Computed values

Crystal  Symmetry  System  Theory  Remark  Result  expt.
B2 LiHg  -  -  DFT-r2SCAN  -  atomic volume 17.8 A^3/atom  volume = 17.76 Å³/atom (diffraction)
Mo3CP2  R32  -  DFT-r2SCAN  -  calculated bandgap energy 0.00 eV  -
Cd$_8$Zn$_4$Se$_3$S$_5$Te$_4$  P1  -  DFT-r2SCAN  -  directionally averaged hole effective mass (harmonic mean) 0.343 m₀; ΔH$_{mix}$ relative to Cd$_2$ZnSe$_2$Te (Cm) and Cd$_2$ZnS$_2$Te (Cm) -0.360 meV per atom  -
TiTaSi$_2$  R$\bar{3}$m  (11$\bar{2}$0) surface plane, film 3.6 angstroms in thickness  DFT-PBE  -  electron work function 4.40 eV  -
ordered SrCaSn$_{0.5}$Ge$_{0.5}$  Pmn2$_1$  -  revTPSS  doubtful: it includes the strain energy of another functional's geometry  formation energy from the elements -0.69 eV per atom  -
GaAlAs2  Pmn21  (100) surface, 12.2 Å film  DFT-PBE  -  IP 5.12 eV  -
tetragonal WSi$_2$  I4/mmm  -  PET-OMAD-S (machine-learned potential)  -  atomic volume 13.4 A^3/atom  volume = 13.48 Å³/atom (diffraction)
ordered Zr$_{0.25}$Ti$_{0.75}$Si  Pm  neutral Zr-on-Ti antisite (site 2 of 3), pure-element reservoirs, 32-atom supercell  DFT-r2SCAN  -  energy of formation -0.09 eV  -
ordered AgBr$_{0.5}$I$_{0.5}$  R3m  -  DFT-PBEsol  -  lattice parameter along the a axis 4.460 Å; lattice parameter c 21.73 Å; density 5.621 g/cm³; average nearest-neighbour interatomic distance 2.698 Å; minimum atomic pair distance r$_{min}$ 2.667 Å  -
Si$_2$CN$_4$  Aea2  -  PET-OMat-S (machine-learned potential)  -  atomic volume 13.5 A^3/atom  -
Pt$_6$Au$_5$Zn  P$\bar{6}$m2  substitutional Ag on the Au site (site 2 of 3), 20% Ag substitution  DFT-PBE  -  density of states N(E) averaged over approximately E$_F$ ± 0.4 eV 0.493 states/eV per atom  -
TiSn2S6  P-3m1  -  vdW-DF2  -  calculated largest spacing between adjacent energy levels near the Fermi level 0.383 eV; calculated energy gap between occupied and unoccupied states 0.383 eV  -
cubic Ag2O  Pn-3m  -  PBE+D3(BJ)  -  calculated energy gap between occupied and unoccupied states 0.038 eV  -
Ti3CN2  P-3m1  -  DFT-PBEsol  -  formation energy from the elements -1.64 eV per atom  -
WVSe$_2$Te$_2$  P$\bar{6}$m2  substitutional S on the Se site, 1 in every 8 substituted  optB86b-vdW  -  density of states N(E) averaged over approximately E$_F$ ± 0.4 eV 0.346 states/eV per atom; near-E$_F$ spin polarization -26.05 %; net spin magnetisation per cell 3.816 μB; max. atomic spin moment m$_s$ 0.887 μB  -
ordered Hg$_{0.75}$Zn$_{0.25}$Te  P$\bar{4}$m2  -  r2SCAN+rVV10  -  calculated energy gap between occupied and unoccupied states 0.000 eV  -
PdTe2  -  (10-10) film, about 11 Å thick, with I for the outermost Te  DFT-PBEsol  -  calculated bandgap energy 0.00 eV  -
Fe$_5$Co  Cmmm  (010) surface plane, film 6.0 angstroms in thickness  DFT-PBEsol  -  magnetic moment 2.49 μB/atom  -
Pd6Si2Ge  P-6  -  MACE-MPA-0 (machine-learned potential)  -  bulk modulus K 161 GPa  -
Sn$_2$GeSe$_6$  C2/m  ultrathin sheet, 3 layers thick  PBE+D3(BJ)  -  electron affinity 5.48 eV  -
ordered Cd$_{0.5}$Zn$_{0.5}$Br$_2$  C2/m  ultrathin sheet, 2 layers thick  PBE+D3  -  IP 7.20 eV  -
KAuCl4  I4/mcm  -  DFT (LDA)  without LO-TO splitting  highest-frequency Γ mode without LO–TO splitting 352 1/cm  -
Zn$_2$NCl  R3m  ultrathin sheet, 2 layers thick  PBE+D3(BJ)  doubtful: the k-mesh, or the interpolation on it, may be too coarse  electron work function 3.67 eV  -
chalcopyrite AgGaSe$_2$  I$\bar{4}$2d  (110) surface plane, film 6.3 angstroms in thickness  DFT-PBE  doubtful: it includes the strain energy of another functional's geometry  surface energy γ 0.25 J/m2  -
GeSi$_2$N$_4$  Pm  substitutional In on the Ge site (site 1 of 2), 1 in every 4 substituted  DFT (LDA)  doubtful: the moment doesn't fit the electron count, so bands are partly filled on this k-mesh  net spin magnetisation per cell 0.667 μB; max. atomic spin moment m$_s$ 0.188 μB  -
Cu  -  (110)-oriented film, roughly 10 Å in thickness, outermost Cu sites occupied by Ni  DFT-PBEsol  doubtful  density of states N(E) averaged over approximately E$_F$ ± 0.2 eV 0.940 states/eV per atom; max. atomic spin moment m$_s$ 0.000 μB; near-E$_F$ spin polarization -49.13 %  -
ThPd$_4$Al$_8$  I4/mmm  substitutional Zn on the Pd site, 6.25% Zn substitution  DFT-PBEsol  -  density of states N(E) averaged over approximately E$_F$ ± 0.4 eV 0.338 states/eV per atom  -
ScCu2AlO4  P-3m1  -  DFT (LDA)  -  calculated largest spacing between adjacent energy levels near the Fermi level 1.796 eV; calculated energy gap between occupied and unoccupied states 1.796 eV  -
Na$_5$Cd$_2$As$_3$  I4/mmm  substitutional Ba on the Na site (11-fold site), 10% Ba substitution  rev-vdW-DF2  -  density of states N(E) averaged over approximately E$_F$ ± 0.4 eV 0.170 states/eV per atom  -
ZrPtSi2  Pmma  -  DFT-r2SCAN  -  density of states N(E) averaged over approximately E$_F$ ± 0.4 eV 0.481 states/eV per atom  -
In$_3$SbP$_2$  I$\bar{4}$m2  -  DFT-PBE  -  calculated bandgap energy 0.00 eV  -
Al$_3$As$_2$Sb  I$\bar{4}$m2  -  SevenNet-l3i5 (machine-learned potential)  -  atomic volume 26.0 A^3/atom  -